Computed values

Y₂TaN₃O (space group Immm, #71), pressurized to 10 GPa | CHGNet 0.3.0 (machine-learned potential) | atomic volume 13 Å^3/atom
intermetallic Ta₂IrAl₃ (space group P6₃/mmc, #194) | PET-MAD-S 1.6 (machine-learned potential) | atomic volume 15 Å^3/atom
Al3N2Sb (space group Immm) | DFT (LDA) (remark: doubtful: it relaxed to a cell whose proportions differ from the given one's by over 8%; without LO-TO splitting) | highest optical phonon frequency at Γ 641 cm^-1
intermetallic Hf₄MoWPb₂ (space group P4/mmm, #123) | MACE-MPA-0 (machine-learned potential) (remark: doubtful: it relaxed to a cell whose proportions differ from the given one's by over 8%; without LO-TO splitting) | highest optical phonon frequency at Γ 144 cm^-1
ScPd₆Si₂ (scandium palladium silicide) (space group P6̄2m, #189) | DFT (LDA) | density of states within about 0.2 eV of the Fermi energy 0.253 states/eV per atom
SrNb2O6 (space group P-31m) | DD-r2SCANH | calculated band gap E_g 6.3 eV [experimental value: SrNb2O6 (P21/c): band gap = 4.18 eV (powder, UV-vis diffuse reflectance absorption edge)]
intermetallic MgPt₂Ni (space group P4/mmm, #123), magnetic moments reversed on every other (100) plane | PBEsol+SOC (remark: doubtful) | net spin moment 0.0 Bohr magnetons per atom
wurtzite GaAs, ε_biax = +1.5% in the (112̄0) plane | DFT (LDA) | calculated band gap E_g 0.1 eV [experimental value: unstrained GaAs (F-43m): band gap = 1.42 eV (300 K, bulk)]